* cyanospinel K2HgC4N4: r2SCAN0 bulk modulus 17 GPa
* rock-salt LaSb [#225], lattice parameters and atomic positions from r2SCAN+rVV10: TASK calculated least direct gap 0.81 eV
* magnetoplumbite (Fe12PbO19), based on the r²SCAN + U crystal structure: HSE06 calculated band gap 2.79 eV; vs measured: band gap = 2.3 eV (n-type electrode)
* Ni2ZrSn [Fm-3m]: LDA longitudinal speed of sound 5.21 km/s, transverse speed of sound 2.43 km/s, Debye temperature 328 K; vs measured: Debye temperature = 318 K (Heusler)
* VCu2RbS4 [#40], at the r2SCAN geometry: HSE06 calculated least direct gap 2.22 eV; vs measured: band gap = 1.45 eV (optical measurement)
* Ta3N5 [#63], at the r2SCAN geometry: QSGW calculated least direct gap 2.91 eV
* ilmenite-type TiMnO3: vdW-DF2 energy of formation -2.74 eV/atom; vs measured: formation enthalpy = -2.8162 eV/atom (pyrophanite, 298.15 K)
* Zr5Ge3 [#193]: HSEsol lattice constant a 8.009 Å, lattice constant c 5.535 Å; vs measured: a = 7.99 Å (Mn5Si3 type, at 31.2% Ge)